{"compound": "Sr3CaRh6Zn2", "space_group": "R3m", "method": "SG4", "volume per atom [Å3/atom]": 18}
{"compound": "Hf2AgCu", "space_group": "P4mm, #99", "method": "r2SCAN", "volume per atom [Å3/atom]": 18}
{"compound": "YScGa2", "space_group": "Amm2, #38", "method": "r2SCAN+SOC", "volume per atom [Å3/atom]": 22}
{"compound": "Ta5NbSi4", "space_group": "P4/m", "method": "PBEsol", "volume per atom [Å3/atom]": 15}
{"compound": "1T-TaSe2", "system": "uniaxially strained by +1% along [1-100]", "experiment": "unstrained TaSe2 (P63/mmc): volume = 21.67 Å³/atom (diffraction)", "method": "r2SCAN+D3(BJ)", "volume per atom [Å3/atom]": 22}
{"compound": "ordered InSb0.6As0.4", "space_group": "C2, #5", "method": "PET-OMAD-S (machine-learned potential)", "volume per atom [Å3/atom]": 32}
{"compound": "AgCu2", "space_group": "P63/mmc", "method": "r2SCAN", "volume per atom [Å3/atom]": 14}
{"compound": "ScZr3N", "space_group": "Pm-3m, #221", "method": "PBEsol", "volume per atom [Å3/atom]": 18}
{"compound": "black phosphorus (P)", "system": "uniaxially strained by -1.5% along [100]", "experiment": "unstrained P (Cmce): volume = 19.03 Å³/atom (293 K, diffraction)", "method": "SCAN+rVV10", "volume per atom [Å3/atom]": 20}
{"compound": "Mg2CdZn3Te6", "space_group": "P3m1", "system": "+2.4% biaxial strain in the (0001) plane", "method": "PET-OMat-S (machine-learned potential)", "volume per atom [Å3/atom]": 33}
{"compound": "Ta3NbCo4Ge4", "space_group": "P-43m, #215", "system": "uniaxially strained by +1% along [110]", "method": "HSE12", "volume per atom [Å3/atom]": 15}
{"compound": "Hf2Zr3TiN6", "space_group": "P-62m, #189", "method": "HSE06", "volume per atom [Å3/atom]": 11}